According to DFT-LDA, PdNiSi (palladium nickel silicide) [P63/mmc, no. 194] has a density of states at the Fermi energy of 0.525 states/eV per atom. At the SevenNet-0 (machine-learned potential) level, TiTaAl4 [Imma] (+1.6% biaxial strain in the (100) plane) shows an E(ε) − E(0) of 2.255 meV per atom and an average in-plane stress (σ_xx + σ_yy)/2 (tensile > 0) of 1.354 GPa. At the revPBE level, ordered Ge0.5Si2.5N4 [Pm, no. 6] (remark: doubtful: it includes the strain energy of another functional's geometry) shows a formation energy per atom of -0.77 eV per atom. At the HSE06 hybrid DFT level, inverse perovskite Ca3SnO shows a calculated E_g (direct) of 0.442 eV. At the DFT (PBE) level, CsW2N6 (cesium tungsten nitride) [Fd-3m, no. 227] (at 5 GPa) shows a lattice constant a of 10.56 angstrom, a crystallographic density D_x of 6.604 g/cc, an avg. NN distance r_NN of 2.119 angstrom, a shortest W–neighbor distance in the first coordination shell of 1.966 angstrom, a maximum first-shell W–neighbour separation r_max of 1.966 angstrom and a (V − V_0)/V_0 of -5.240 %. According to PW91, ordered Sn0.5Si0.5O2 [Cmmm, no. 65] has a hole effective mass (harmonic mean over directions) of 1.409 m0. At the r2SCAN meta-GGA level, wurtzite BN shows a lowest zone-centre optic mode frequency (negative when imaginary) of 487.4 1/cm, a ⟨ε_∞⟩ of 4.461, a directionally averaged long-wavelength refractive index of 2.112 and a birefringence (n_e − n_o) of 0.035. Experiment gives BN (F-43m) an electronic permittivity of 4.5. Experiment gives BN (cubic (zincblende), F-43m) a refractive index of 2.117 (at 589 nm, 300 K). Experiment gives BN (hexagonal layered (hBN), P63/mmc) a size of the birefringence of 0.9 (single crystal, at 250 nm, optically negative, imaging spectroscopic ellipsometry). At the DFT (PBE) level, TiVO4 (titanium vanadium oxide) [Cmmm, no. 65] (+3% uniaxial strain along [001]) shows a lattice constant a of 6.448 angstrom, a b-axis length of 6.503 angstrom, a c-axis lattice parameter of 2.993 angstrom, a crystallographic density D_x of 4.308 g/cc, an avg. NN distance r_NN of 1.951 angstrom and a shortest Ti–neighbor distance in the first coordination shell of 1.968 angstrom. According to Stillinger-Weber (force field), ordered HgS0.25Se0.5Te0.25 [P3m1, no. 156] has a lowest zone-centre optic mode frequency (negative when imaginary) of 16.14 1/cm. According to DFT-LDA, intermetallic CoPtCu [P3m1, no. 156] (+1.6% biaxial strain in the (0001) plane, other dimensions held) has a DOS near E_F (about ±0.2 eV) of 1.000 states/eV per atom, a mean Fermi velocity ⟨v_F⟩ of 3.458 10⁵ m/s, a spin polarization near E_F of -62.60 % and a max. atomic spin moment m_s of 1.720 μ_B. At the MACE-MPA-0 (machine-learned potential) level, VMoC2 (vanadium molybdenum carbide) [P4/mmm, no. 123] (remark: without LO-TO splitting) shows an ω_max(Γ) of 496 1/cm. At the DFT (PBEsol) level, InAlPAs [Pmm2] shows a lowest zone-centre optic mode frequency (negative when imaginary) of 76.22 1/cm.